First-principles data

H2ZnO2 (space group P-3m1, #164), nanosheet, 1 monolayer; PBE+D3(BJ); conduction band minimum below the vacuum level 1.62 eV
PtAu2Cu9 (space group P-3m1, #164), (0001)-oriented surface, 6.4 Å thick film; PBE; workfunction 4.83 eV
C15 HfFe2 (space group Fd-3m, #227), Fe_Hf⁰, 24 atoms/cell; PBE; density of states within about 0.4 eV of the Fermi energy 0.835 states/eV per atom; spin polarization around the Fermi energy -9.72 %; total spin moment m_s of the cell 30.02 μB; largest local spin magnetic moment μ_spin 2.847 μB
VSn2PtS8 (space group P2, #3); PBE+D3(BJ) (remark: doubtful: the cell's symmetry or starting geometry may have kept it from a lower structure); density of states within about 0.4 eV of the Fermi energy 0.360 states/eV per atom
Pb3Si5 (space group R3m, #160), (11-20)-oriented surface, 8.6 Å thick film; PBE; mean distance to the closest neighbouring atom 2.558 Å; slab thickness between the outermost nuclei 7.688 Å; shortest interatomic distance 2.314 Å
Nb2AsP (space group Imm2, #44), (010)-oriented surface, 5.1 Å thick film; LDA; workfunction 4.65 eV
Al3InSb3N (space group R3m, #160); PBE; heat of formation -0.08 eV atom⁻¹
CoIrCl6 (space group C2, #5), nanosheet, 1 monolayer; rev-vdW-DF2; mean distance to the closest neighbouring atom 2.269 Å; thickness d from the bottommost to the topmost atom 2.571 Å; lattice constant a 5.882 Å
L12 MnNi3 (space group Pm-3m), (111) surface, 6.1 Å film; PBEsol; density of states within about 0.2 eV of the Fermi energy 1.288 states/eV per atom; spin polarization around the Fermi energy -36.04 %; largest local spin magnetic moment μ_spin 3.419 μB
LiC (space group Immm, #71); PBE; lattice constant a 3.627 Å; b lattice parameter 4.829 Å; lattice parameter c 5.367 Å [experimental value: a = 3.652, b = 4.831, c = 5.434 Å (diffraction, on the paper's own axes)]
chalcopyrite lithium indium telluride, V_Te⁰, 32-atom supercell, elemental reference states; PBE; defect formation enthalpy ΔH_f 1.73 eV
SnGeS4, Al_Ge in a sheet, x_Al = 25%; PBEsol; workfunction 6.64 eV
ScNb2VB4 (space group Amm2, #38), (010)-oriented surface, 6.6 Å thick film; RPBE; computed bandgap 0.00 eV
Ge2CO2 (space group I-4m2), neutral Ge-on-C antisite, 25-atom cell, from the pure elements; PET-OMat-S+D3(BJ) (machine-learned potential); defect formation enthalpy ΔH_f 2.81 eV
cadmium metastannate (space group C2/m, #12), V_Sn⁰, 30-atom supercell, elemental reference states; MACE-MPA-0 (machine-learned potential); defect formation enthalpy ΔH_f 9.65 eV
epsilon-dititanium nitride, V_Ti⁰, 24 atoms/cell; vdW-DF; density of states within about 0.4 eV of the Fermi energy 0.619 states/eV per atom
SnSiGe2 (space group P3m1, #156), (11-20)-oriented surface, 8.2 Å layer with hydrogen surface passivation; PBE; conduction band minimum below the vacuum level 3.48 eV
ZrTiSi2 (space group Pmn2_1, #31), (100)-oriented surface, 5.6 Å thick film; LDA; density of states within about 0.2 eV of the Fermi energy 0.551 states/eV per atom
Mg2ZnPd (space group Fm-3m); PBE; lattice constant a 6.458 Å; density 5.435 g cm⁻³; mean distance to the closest neighbouring atom 2.796 Å; shortest interatomic distance 2.796 Å
hcp strontium, (10-10)-oriented surface, 14.5 Å thick film; SevenNet-l3i5 (machine-learned potential); surface energy σ 0.11 J m-2
Ta2PdS6 (space group C2/m), sheet, 1 layer; LDA; workfunction 5.80 eV
ZrSiC2 (space group R3m, #160), (11-20)-oriented surface, 8.3 Å thick film; PET-OMAD-S (machine-learned potential); surface energy σ 1.34 J m-2
HfZrCN (space group R3m, #160), S_C, 1/7 substitution; r2SCAN; lattice constant a 3.293 Å; lattice parameter c 16.11 Å; ⟨d_NN⟩ (dopant site, 6-fold coordination) 2.492 Å; lattice volume change on a per-atom basis 2.710 %
GaBP2 (space group P3m1, #156), (11-20)-oriented surface, 3.5 Å thick film; HSE06; ionisation energy 6.05 eV